DFT results

BaNi2Si in Pmmn was studied in PET-OMat-S (machine-learned potential), where its V/N equals 20.1 Å3/atom.
Within optB88-vdW+U, ZnIn2Se4 in P-42m (-1% biaxial strain in the (001) plane) is found to have a V/N of 27.4 Å3/atom. Experiment gives unstrained ZnIn2Se4 (I-4) a volume of 26.60 Å³/atom (diffraction).
tetragonal molybdenum cobalt boride (MoCo2B2) in I4/mmm was studied in r²SCAN+rVV10, where its V/N equals 9.1 Å3/atom.
Within SG4, monoclinic Ti3NbCo4Ni2Al2 in Cm is found to have a V/N of 12.7 Å3/atom.
BBr3 in P63/m (at 4 GPa) was studied in vdW-DF-cx, where its V/N equals 22.8 Å3/atom. Experimentally, BBr3 (P63/m) at ambient pressure has a volume of 30.65 Å³/atom (diffraction).
orthorhombic ordered K0.5Li0.5CuBr2 in I222 was studied in HSE06 hybrid DFT, where its V/N equals 29.4 Å3/atom.
SeS2 in C2 was studied in r²SCAN+D3(BJ), where its V/N equals 25.6 Å3/atom.
CsKH2Cl4 in I422 was studied in r²SCAN+SOC, where its V/N equals 27.5 Å3/atom.